First-principles data

Q: What does r2SCAN give for vanadium(II) chloride (VCl<sub>2</sub>) (Fm-3m)?
A: The volume per atom is 20.1 Å³ per atom.

When GaAs (F-43m) at ambient pressure is measured, the volume is 22.59 Å³/atom (diffraction).
Task: estimate the PET-OMAD-S (machine-learned potential) result for zincblende gallium arsenide (under 2 GPa).
Answer: volume per atom 22.1 Å³ per atom